Computed values

Formula, Symmetry, System, experiment, Functional, Remark, Result
GaInO₃, R32, biaxially strained by +0.5% in the (0001) plane, -, DFT-PBEsol, -, lattice constant a 5.310 Å; lattice parameter c 13.85 Å; calculated density 6.850 g/cm^3; mean NN distance 2.035 Å; distance from oxygen to the closest atom in its first coordination shell 1.986 Å; maximum first-shell bond length around oxygen 2.096 Å
3C-SiC, F-43m, +0.5% biaxial strain in the (111) plane, unstrained SiC (F-43m): volume 10.35 Å³/atom (diffraction), Tersoff (force field), -, volume 10.2 Å³ per atom
BLaNi₂O₆, R32, -, -, MACE-MPA-0 (machine-learned potential), doubtful: it relaxed to a cell whose proportions differ from the given one's by over 8%, lowest optical-branch frequency at the BZ center (negative for an imaginary mode) -61.02 cm⁻¹
CdMg₄O₅, I4̄m2, biaxially strained by -1.6% in the (001) plane, -, DFT-PBEsol, -, electron effective mass 0.35 m_0
CoCu₂Ni, Imm2, +1.5% [001] uniaxial strain, -, SevenNet-0 (machine-learned potential), -, volume 11.4 Å³ per atom
GeSi, P3m1, -, -, DFT-PBE, -, "calculated direct gap Eg,dir 0.524 eV"
CaCo₃O₈V, R3̄m, -, -, PBE+U, -, magnetization M 0.00 μB per atom
Pb2FeTaO6, P4/mmm, +3.6% shear strain between [110] and [001], "unstrained Pb2FeTaO6 (alloy, R3m): ordered moment 3.08 μB (for Fe, 10 K, neutron powder diffraction)", PBE+U, not the ground state, largest on-site spin moment 4.179 μB
AsLiMn, P4/nmm, -, -, PET-OMat-S (machine-learned potential), -, incompressibility 64 GPa
Cd₄STe₃, Cm, -, -, HSE06@PBE, -, "calculated direct gap Eg,dir 1.049 eV"
Ag2TaNbO6, R3, +0.8% biaxial strain in the (11-20) plane, -, DFT-r2SCAN, -, volume 12.3 Å³ per atom
AsIn₂P, Cm, -, -, DFT-PBE, doubtful, Hill-averaged shear modulus GH 26.82 GPa; isotropic Young's modulus in the Voigt–Reuss–Hill (VRH) scheme 68.96 GPa; ν_VRH 0.285; calculated Vickers hardness (empirical relation) 4.050 GPa; longitudinal wave speed cL in a polycrystal 4.236 km/s; polycrystalline shear wave velocity 2.321 km/s
MnN₂Sn, C2/m, -, -, DFT-r2SCAN, -, largest on-site spin moment 4.430 μB
Ba2TiSnO6, P4/mmm, +3% biaxial strain in the (001) plane, -, r2SCAN+rVV10, -, volume 13.9 Å³ per atom
HfZr, P6̄m2, "(0001) biaxial strain, ε∥ = +3%, ε⊥ = 0", -, DFT-PBE, -, average DOS within approximately ±0.2 eV of the Fermi level 0.922 states/eV per atom; ⟨vF⟩ 3.238 10⁵ m/s; strain energy 27.87 meV per atom; average in-plane stress (tensile positive) 6.092 GPa
SrCaO2, P-6m2, -, -, rigid-ion Morse (force field), -, volume 15.3 Å³ per atom